Computed values

MgAc₂O₄ [I4/mmm] was studied in HSE06, where its volume equals 16.0 Å³ per atom.

Within r2SCAN, alpha-magnesium sulfate is found to have a volume of 11.0 Å³ per atom. In experiments on MgSO4 (Cmcm), the volume is 10.96 Å³/atom (4 K, diffraction).

Zr10Sn3Ge4 [P31m] (no spin) was studied in r2SCAN, where its volume equals 20.9 Å³ per atom.

ordered GaSb₀.₇₅As₀.₂₅ [Pmn2₁] was studied in r2SCAN+rVV10, where its volume equals 26.9 Å³ per atom.

HfCdY₂Rb₄O₈ [P312] was studied in r2SCAN+rVV10, where its volume equals 16.1 Å³ per atom.

Within r2SCAN, niobium(V) oxide [C2] is found to have a volume of 14.0 Å³ per atom. In the lab, Nb2O5 (C2/c) shows a volume of 11.91 Å³/atom (diffraction).

Within r2SCAN, Ti₃MgC₂N₂ [R-3m] is found to have a volume of 10.0 Å³ per atom.

Ge₁₅Si₈ [Pm-3n] was studied in r2SCAN+rVV10, where its volume equals 24.6 Å³ per atom.

Ga₆Pt₇Ca₄ [Im-3m] was studied in r2SCAN, where its volume equals 17.9 Å³ per atom.

Al₂CuPN₄ [Pmc2₁] was studied in r2SCAN, where its volume equals 10.0 Å³ per atom.

Within r2SCAN, HfSiPO₂N₃ [P2₁/c] is found to have a volume of 10.7 Å³ per atom.

sodium antimonate [R-3c] was studied in r2SCAN, where its volume equals 11.4 Å³ per atom. Measurements on NaSbO3 (R-3) find a volume of 12.92 Å³/atom (diffraction).